DFT results

At the DFT-HSE06 level, davemaoite (CaSiO₃) in Pm3̄m, cubic ((110) plane strained biaxially by +3%) shows a volume of 10 Å³ per atom. In experiments on unstrained CaSiO3 (P-1), the volume is 13.26 Å³/atom (diffraction).